At the r2SCAN level, SrCrO4 (strontium chromate) (I4_1/a) shows a volume per atom of 13.8 Å^3/atom. Measurements on SrCrO4 (P21/c) find a volume of 14.26 Å³/atom (diffraction).
According to r²SCANh, Ni27MnO28 (C2/m) has a volume per atom of 9.1 Å^3/atom.
At the r²SCAN+U level, Ni19FeO20 (C2/c) shows a shear modulus of 104 GPa and a Young's modulus (Y) of 267 GPa.
According to r²SCAN+U, V3(PO4)2 (vanadium(II) phosphate) (Pmna) has a bulk modulus of 153 GPa.
According to RPBE against the same mixture relaxed again, NaTi5O4 (P-3m1) (compare: mixture) has a ΔE_RPBE vs. competing-phase mixture of 22 meV/atom.
According to r²SCAN+rVV10, BiZn6IO12 (Pa-3) has a calculated band gap E_g of 0.86 eV.
According to HSE06+D3, Pr2SeS2 (I-42d) (remark: 4f levels left out) has a calculated minimum direct band gap of 2.32 eV and a calculated band gap with SOC of 2.13 eV.
At the r2SCAN level, Y3Sc2Ga3O12 (Ibca) shows a formation energy of -3.20 eV atom⁻¹.
At the r2SCAN level, Zn18InZr20N40 (P1) shows a density of 6.17 g/cm3, a ΔE vs. competing phases of 41 meV/atom, a cohesive energy per atom of 5.32 eV atom⁻¹ and an electronic density of states at the Fermi level N(E_F) of 0.14 per eV per atom.
According to rev-vdW-DF2, Li2PtS2 (Cmc21) has a density of 5.58 g/cm3 and a ΔE vs. competing phases of 78 meV/atom.
At the r²SCAN+rVV10 level, KSr4GaAs2Te3 (P2_1/c) shows a volume per atom of 34.2 Å^3/atom.
According to r2SCAN, NaLiB12C2 (Imma) has a bulk modulus of 175 GPa.
At the a fit to the RPA's screening (on r²SCAN's bands) level, HgCd2F6 (Immm) shows an inverse screening length of 1.46 Å⁻¹.
According to r2SCAN, Ni4GaSi7 (I-42m) has a formation energy of -0.38 eV atom⁻¹.
According to HSE06, InAl3P4 (Pmc21) has a calculated band gap E_g of 2.47 eV.
At the r2SCAN level, Mn2FeAl3 (P4/mmm) shows a formation energy of -0.28 eV atom⁻¹.